[PBE] PdAs2 [Pa-3], neutral As vacancy, 24-atom cell: density of states within about 0.4 eV of the Fermi level = 0.289 states/eV per atom
[optB88-vdW] Ti2NbAl9 [C2/m], Hg substituting for Al (site 1 of 4), 1 in 18: density of states within about 0.4 eV of the Fermi level = 0.424 states/eV per atom
[AM05] TaWN₂ [Pmm2, #25]: density of states within about 0.4 eV of the Fermi level = 0.383 states/eV per atom
[revTPSS] ScNi₂ [Fd-3m, #227]: density of states within about 0.4 eV of the Fermi level = 0.780 states/eV per atom
[PBE] Co₃NiSi₈ [Pmmm, #47], neutral Co-site vacancy (site 1 of 2), 24 atoms/cell: density of states within about 0.4 eV of the Fermi level = 0.264 states/eV per atom
[r2SCAN+rVV10] NbMoN₂ [Pmm2, #25]: density of states within about 0.4 eV of the Fermi level = 0.377 states/eV per atom
[r2SCAN] BaPtSi₃ [I4mm, #107]: density of states within about 0.4 eV of the Fermi level = 0.311 states/eV per atom
[GFN1-xTB (tight binding)] CuTi₂S₄ [I4₁/amd, #141], Ga incorporated on the Cu sublattice, on 1 of 4 sublattice sites: density of states within about 0.4 eV of the Fermi level = 1.176 states/eV per atom
[r2SCAN] fluorite-type Al2Cu [Fm-3m]: density of states within about 0.4 eV of the Fermi level = 0.269 states/eV per atom
[r2SCAN] HfZrTi4N6 [P-1], neutral N vacancy (next to 6 Ti), 24-atom cell: density of states within about 0.4 eV of the Fermi level = 0.394 states/eV per atom
[r2SCAN] AuCu3-type YIn₃ [Pm-3m, #221], neutral Y-on-In antisite defect, 32 atoms/cell: density of states within about 0.4 eV of the Fermi level = 0.411 states/eV per atom
[PBEsol] Be2Ta [Fd-3m]: density of states within about 0.4 eV of the Fermi level = 0.653 states/eV per atom
[LDA] In3NAs2 [P3m1]: density of states within about 0.4 eV of the Fermi level = 0.137 states/eV per atom
[PBE] ε-Ag₃Sn: density of states within about 0.4 eV of the Fermi level = 0.286 states/eV per atom
[r2SCAN] Sr₃CrN₃ [P6₃/m, #176]: density of states within about 0.4 eV of the Fermi level = 0.259 states/eV per atom
[LDA] Hf2Te3Se [P3m1]: density of states within about 0.4 eV of the Fermi level = 0.280 states/eV per atom
[PW91] NbMo₃As₄ [Pm, #6], neutral Mo-site vacancy (site 3 of 3), biaxially strained by -1% in the (001) plane (ordered-cell indices), supercell of 32 atoms: density of states within about 0.4 eV of the Fermi level = 0.543 states/eV per atom
[RPBE] LiMnAs [P4/nmm, #129]: density of states within about 0.4 eV of the Fermi level = 0.162 states/eV per atom, largest spin moment on one atom = 3.511 μB; vs experiment: ordered moment 3.72 μB (for Mn, at 1.6 K, by neutron diffraction, on a powder)
[r2SCAN] Ru₃CoNi₄ [P2/m, #10], Cu incorporated on the Ni sublattice (next to 4 Ni and 8 Ru), on 1 of 16 sublattice sites: density of states within about 0.4 eV of the Fermi level = 1.146 states/eV per atom, spin polarisation near the Fermi level = -20.86 %, net spin moment of the cell = 18.2 μB, largest spin moment on one atom = 2.106 μB
[MS2] V₃Bi₂ [R-3m, #166]: density of states within about 0.4 eV of the Fermi level = 0.827 states/eV per atom
[PBE] HfNbAl₆ [C2/m, #12], neutral Al-site vacancy (next to 8 Al, 2 Hf and 2 Nb), 48 atoms/cell: density of states within about 0.4 eV of the Fermi level = 0.345 states/eV per atom
[PW91] HfZr₂Ni₃Al₃ [Amm2, #38]: density of states within about 0.4 eV of the Fermi level = 0.532 states/eV per atom
[rSCAN] PdCu₃ [P4/mmm, #123], ε_biaxial = -2%, strain plane (001): density of states within about 0.4 eV of the Fermi level = 0.332 states/eV per atom
[PBE] Mg17La2 [P63/mmc], Zn substituting for Mg (12-fold site), 1 in 34: density of states within about 0.4 eV of the Fermi level = 0.462 states/eV per atom
[LDA] Hf2TiN2 [P2/m]: density of states within about 0.4 eV of the Fermi level = 0.461 states/eV per atom
[rVV10] Ge₂SbGaTe₅ [P3m1, #156], neutral Ge-on-Sb antisite defect, 36 atoms/cell: density of states within about 0.4 eV of the Fermi level = 0.389 states/eV per atom
[LDA] SnPt₃S₂Se₆ [P3m1, #156], As incorporated on the Se sublattice (site 6 of 6), on 1 of 24 sublattice sites: density of states within about 0.4 eV of the Fermi level = 0.184 states/eV per atom
[PBEsol] LuScFe₄O₈ [C2/m, #12] (remark: not the ground state): density of states within about 0.4 eV of the Fermi level = 0.505 states/eV per atom, spin polarisation near the Fermi level = -56.15 %, largest spin moment on one atom = 3.503 μB
[PBEsol] ScTaC₂ [R-3m, #166], Zr incorporated on the Ta sublattice, on 1 of 7 sublattice sites: density of states within about 0.4 eV of the Fermi level = 0.183 states/eV per atom
[r2SCAN] Zr₃MoC₄ [R-3m, #166], neutral C-site vacancy (next to 6 Zr), 32 atoms/cell: density of states within about 0.4 eV of the Fermi level = 0.256 states/eV per atom
[LDA] Be₃MnCoZn₃ [P-4m2, #115]: density of states within about 0.4 eV of the Fermi level = 0.503 states/eV per atom, spin polarisation near the Fermi level = 5.72 %, largest spin moment on one atom = 1.611 μB
[revPBE] Ti₄AlSi₃ [I4/mmm, #139], As incorporated on the Si sublattice (next to 4 Si and 8 Ti), doped with 8.33% arsenic: density of states within about 0.4 eV of the Fermi level = 0.643 states/eV per atom